crystal  space group  method  remark  incompressibility [GPa]  measured
Ni3Al4  C2/m  MEAM (force field)  doubtful: it relaxed to a cell whose proportions differ from the given one's by over 8%  113  -
Mg2ZrSiO6  R3  SevenNet-0 (machine-learned potential)  -  143  -
hexagonal WO3  P6/mmm  GGA-PBEsol  -  187  WO3 (P21/c): bulk modulus = 27 GPa
rhombohedral Sb2Se3  -  PET-MAD-S 1.6+D3(BJ) (machine-learned potential)  -  38  Sb2Se3 (Pnma): bulk modulus = 30 GPa (powder, pressure-volume equation of state)